DFT results

When FeNi2Au (Immm) is calculated with DFT-r2SCAN, the mean atomic volume is 13 Å3/atom. When Ni2Ga2O5 (P2) is calculated with r²SCAN+U, the mean atomic volume is 10 Å3/atom. When NbO2F (R-3m) is calculated with DFT-r2SCAN, the mean atomic volume is 18 Å3/atom. We ran DFT-r2SCAN on BaMnSc2S5 (Pmc21) and found that its mean atomic volume is 23 Å3/atom. We ran DFT-r2SCAN on NiCoSe4 (Pca21) and found that its mean atomic volume is 18 Å3/atom. When SeO2 (P42/mbc) is measured, the volume is 14.75 Å³/atom (286 K, diffraction). When selenium dioxide (P42/mbc) is calculated with r²SCAN+rVV10, the mean atomic volume is 14 Å3/atom. When MnRhAl2 (I4/mmm) is calculated with DFT-PBEsol, the mean atomic volume is 13 Å3/atom. We ran DFT-r2SCAN on MgCuZn3 (P3) and found that its mean atomic volume is 15 Å3/atom. When MnFe2IrO6 (P1) is calculated with DFT-HSE06, the mean atomic volume is 10 Å3/atom. When SmScRu2Si2 (Pmn21) is calculated with DFT-r2SCAN, the mean atomic volume is 17 Å3/atom. We ran DFT-r2SCAN on AlTa3N6 (Pnma) and found that its mean atomic volume is 12 Å3/atom. When Ru3S5F2 (P21/c) is calculated with r²SCAN+rVV10, the mean atomic volume is 15 Å3/atom. We ran r²SCAN+U on Ni3NbO6 (R3) and found that its mean atomic volume is 10 Å3/atom. When Zn3HfO5 (Pca21) is calculated with DFT-r2SCAN, the mean atomic volume is 11 Å3/atom. We ran r²SCAN+rVV10 on HfGeAs2 (R-3m) and found that its mean atomic volume is 20 Å3/atom. Measurements on BaTe (Fm-3m) find a volume of 42.62 Å³/atom (diffraction). We ran DFT-r2SCAN on barium telluride (Cmcm) and found that its mean atomic volume is 41 Å3/atom. When Ba2GeO3 (P-3) is calculated with DFT-r2SCAN, the mean atomic volume is 20 Å3/atom. When Li2NiMn2AlO8 (P212121) is calculated with r²SCAN+U, the mean atomic volume is 9 Å3/atom. Experimentally, BaNbO3 (Pm-3m) has a volume of 13.18 Å³/atom (diffraction). When cubic perovskite BaNbO3 (Pm-3m) is calculated with DFT-r2SCAN, the mean atomic volume is 14 Å3/atom. When NiFe2Se3 (Cmme) is calculated with r²SCAN+rVV10, the mean atomic volume is 20 Å3/atom. We ran r²SCAN+rVV10 on AgC2Sb (P-1) and found that its mean atomic volume is 17 Å3/atom. We ran r²SCAN+rVV10 on MnAlO3(OH) (Pm) and found that its mean atomic volume is 8 Å3/atom. We ran r²SCAN+rVV10 on MgPNS2 (P-3) and found that its mean atomic volume is 17 Å3/atom. We ran DFT-r2SCAN on ordered KGa0.5Al0.5S2 (I-4) and found that its mean atomic volume is 25 Å3/atom. When Ti3B2 (Cmcm) is calculated with DFT-r2SCAN, the mean atomic volume is 12 Å3/atom. When zinc titanium nitride (P3m1) is calculated with r²SCANh, the mean atomic volume is 11 Å3/atom. We ran r²SCAN+rVV10 on Sc2Ge2Te5 (R-3m) and found that its mean atomic volume is 30 Å3/atom. We ran r²SCAN+rVV10 on Mo3Bi (I4/mmm) and found that its mean atomic volume is 20 Å3/atom. We ran DFT-r2SCAN on CaTi(BO3)2 (R-3) and found that its mean atomic volume is 10 Å3/atom. When HoMnFeCP (C2/m) is calculated with DFT-r2SCAN, the mean atomic volume is 13 Å3/atom. We ran r²SCAN+U on NiTiSiO5 (P21/c) and found that its mean atomic volume is 11 Å3/atom. We ran r²SCAN+rVV10 on Mg5CrAs4 (P-3m1) and found that its mean atomic volume is 21 Å3/atom.